Calculated properties

r2SCAN+U run on MnNiO3 (space group R3c) finished: calculated least direct gap = 1.26 eV; vs experiment: MnNiO3 (rhombohedral, R-3): band gap = 2.2 eV (nanostructure, UV-visible absorption)
HSE06 run on B4ClIO8Pr2 (space group P1) (remark: 4f levels left out) finished: calculated least direct gap = 3.93 eV